ordered InP<sub>0.5</sub>As<sub>0.5</sub> (space group P3m1), P3m1 atomic arrangement with 33% mixed pairs / r2SCAN+rVV10 (remark: doubtful: it includes the strain energy of another functional's geometry) / enthalpy of formation -0.34 eV/atom
Mg<sub>3</sub>CdZn<sub>2</sub>S<sub>6</sub> (space group P3m1) / GGA-PBEsol / lowest zone-center optical phonon frequency (negative if imaginary) 29.18 cm⁻¹ / mean clamped-ion dielectric constant 5.066 / directionally averaged long-wavelength refractive index 2.251
dicobalt silicide (space group Fm-3m), without spin polarization / GGA-PBE / cell volume per atom 12.2 Å³/atom [observed: Co2Si (Pnma): volume 10.89 Å³/atom (diffraction)]
LaYSc<sub>2</sub>O<sub>6</sub> (space group Cm), (001) plane strained biaxially by -1% / vdW-DF-cx / reciprocal of the direction-averaged inverse hole effective mass 1.868 m_e